Simulation summary

[PBEsol+SOC] CaCuTeF (P4/nmm, #129), biaxially strained by +1.5% in the (001) plane (remark: without LO-TO splitting): top optical phonon = 272 cm-1
[B3LYP] CN (Pnnm), -1% uniaxial strain along [010] (remark: without LO-TO splitting): top optical phonon = 1366 cm-1; vs lab value: unstrained CN (Pbca): highest zone-centre phonon = 2340 cm⁻¹ (20 K, Raman spectroscopy)
[PBEsol] Cs4BeSb2 (R-3m), on the lattice of Cs4BeAs2 (remark: without LO-TO splitting): top optical phonon = 784 cm-1
[r2SCAN+rVV10] ZrMoSe3Te (P3m1, #156) (remark: without LO-TO splitting): top optical phonon = 327 cm-1
[HSE06] NbNi6Sn (P4/mmm, #123) (remark: without LO-TO splitting): top optical phonon = 268 cm-1
[rVV10] TiMoS3Se (P3m1, #156), [11-20] axis strained uniaxially by +1.5% (remark: without LO-TO splitting): top optical phonon = 394 cm-1
[PET-OMAD-S (machine-learned potential)] chalcopyrite zinc germanium arsenide (I-42d, #122), (001) plane strained biaxially by +3.6%, remaining dimensions unchanged (remark: without LO-TO splitting): top optical phonon = 245 cm-1; vs lab value: unstrained ZnGeAs2 (I-42d): highest zone-centre phonon = 276 cm⁻¹ (room-temperature micro-Raman)
[PET-MAD-S 1.6+D3(BJ) (machine-learned potential)] NaHgBiS4 (I-4, #82) (remark: without LO-TO splitting): top optical phonon = 329 cm-1
[PET-OMat-S+D3(BJ) (machine-learned potential)] Li2YLuSeS3 (Pm, #6) (remark: without LO-TO splitting): top optical phonon = 309 cm-1
[PBEsol] SrLaIr (Cmcm, #63), in the unit cell of SrLaCo (remark: without LO-TO splitting): top optical phonon = 131 cm-1
[PBEsol] NaAlAsH (P6_3mc, #186), 9 GPa (remark: without LO-TO splitting): top optical phonon = 1738 cm-1
[HSE06] LaNiO2 (P4/mmm), -3% biaxial strain in the (100) plane, other dimensions held (remark: doubtful; without LO-TO splitting): top optical phonon = 652 cm-1
[PBEsol] MgTiZn2 (Fm-3m, #225) (remark: without LO-TO splitting): top optical phonon = 275 cm-1
[r²SCAN] Ag2CdSnS2Se2 (Fmm2, #42) (remark: without LO-TO splitting): top optical phonon = 318 cm-1
[PET-MAD-S 1.6 (machine-learned potential)] Mg3Cd2HgTe6 (P3m1, #156) (remark: without LO-TO splitting): top optical phonon = 280 cm-1
[r²SCAN] LaAg2Al2 (I4/mmm, #139), [110] axis strained uniaxially by +3% (remark: without LO-TO splitting): top optical phonon = 338 cm-1